Computed values

| Crystal | Space group | System | experiment | Method | Average volume per atom [A^3/atom] |
|---|---|---|---|---|---|
| ordered In₀.₅Ga₀.₅P₀.₅Sb₀.₅ | P222₁, orthorhombic | - | - | r2SCAN | 27 |
| ordered LiCl₀.₅Br₀.₅ | P4̄m2, tetragonal | 2 GPa | - | SevenNet-0 (machine-learned potential) | 21 |
| HfSiC₂ | P3m1, trigonal | ε_[0001] = -0.5%, uniaxial | - | OFR2 | 13 |
| Sr₃Ca₃SnS₈ | R3̄m, rhombohedral | ε_[112̄0] = -1.5%, uniaxial | - | r²SCAN+D3(BJ)-ATM | 26 |
| Ga₂Al₃S₈ | C2/m, monoclinic | - | - | HSE06 | 19 |
| Cd3S2Te | Imm2 | - | - | HSE06 | 28 |
| SrZn₂MgGa | I4mm, tetragonal | - | - | PBEsol | 22 |
| Ca₂La₂Ir | P4/mmm, tetragonal | - | - | mBEEF | 37 |
| CuBO₂ | I4̄2d, tetragonal | - | - | r²SCAN+D3(BJ)-ATM | 8 |
| CdSnPAs | I2₁2₁2₁, orthorhombic | ε_biax = -2% in the (100) plane | - | PBEsol | 26 |
| Li4OBr2 | I4/mmm | - | - | HSE06 | 15 |
| TeSe₂ | C2/m, monoclinic | ε_[001] = +1%, uniaxial | - | rVV10 | 29 |
| FeIr2Rh | I-4m2 | at 6 GPa | - | r2SCAN | 13 |
| D022 VPd₃ | I4/mmm, tetragonal | ε_biax = -1% in the (001) plane | unstrained VPd3 (I4/mmm): volume 14.34 Å³/atom (diffraction) | MACE-MPA-0 (machine-learned potential) | 15 |
| Pb₂ZrNbO₆ | R3m, rhombohedral | - | - | HSE06 | 14 |
| ordered Sn₀.₂₅Si₀.₇₅O₂ | P2/m, monoclinic | - | - | LDA | 9 |